DFT results

When La₂PtH₄O₂ (Fmmm, No. 69) is calculated with r2SCAN, the volume is 13.0 Å³ per atom.
When ErGa₃ (Pm3̄m, No. 221) is calculated with PBE, the volume is 19.2 Å³ per atom. Measurements on it find a volume of 18.67 Å³/atom (diffraction).
We ran r2SCAN on L12 TiPt3 (Pm-3m) and found that its volume is 15.2 Å³ per atom. Measurements on TiPt3 (Pm-3m) find a volume of 14.80 Å³/atom (diffraction).
We ran r2SCAN on rubidium difluorophosphate (RbPO₂F₂) (Pnma, No. 62) and found that its volume is 16.8 Å³ per atom. In the lab, it shows a volume of 17.12 Å³/atom (diffraction).